Simulation summary

| crystal | symmetry | system | method | remark | EA [eV] | experiment |
|---|---|---|---|---|---|---|
| AsSBr | P2₁/m, #11 | two-dimensional (2D) nanosheet, 2 ML | r2SCAN+D3(BJ)-ATM | - | 4.80 | - |
| K₂AgNiBr₆(101̄0) surface | R3̄, #148 | 6.3 Å thin film | HSE06 | doubtful | 6.36 | - |
| strontium monotelluride(101̄0) surface | P6₃/mmc, #194 | 11.9 Å thin film | HSE06 | - | 3.02 | SrTe (Fm-3m): electron affinity 2.4 eV (temperature dependence of conductivity and thermionic emission) |
| KGeTe₃(001) surface | P1̄, #2 | 19.6 Å thin film | HSEsol+SOC | - | 3.51 | - |
| Ag₂PdSnF₈(110) surface | P1̄, #2 | 3.7 Å thin film | vdW-DF-cx | - | 5.35 | - |
| AgInP₂Se₆ | P3̄1c, #163 | two-dimensional (2D) nanosheet, 4 ML | LDA | - | 5.02 | - |
| Al2Si2O7 | - | (010) film, about 12 Å thick (on the ordered crystal's own axes), with In for the outermost Al | LDA | - | 3.78 | - |
| RbICl(100) surface | P1̄, #2 | 4.6 Å thin film | LDA | - | 3.82 | - |
| KZnP | P63/mmc | (11-20) surface, 8.1 Å film | PBEsol+D3(BJ) | - | 2.10 | - |
| YAlCO | P63mc | (11-20) surface, 3.4 Å film | r2SCAN+D3(BJ) | - | 1.81 | - |
| GaAlPSb(010) surface | Cm, #8 | 6.1 Å thin film | r²SCAN | - | 4.48 | - |
| CsSnS₃(110) surface | P1̄, #2 | 14.4 Å thin film | GGA-PBEsol | - | 3.44 | - |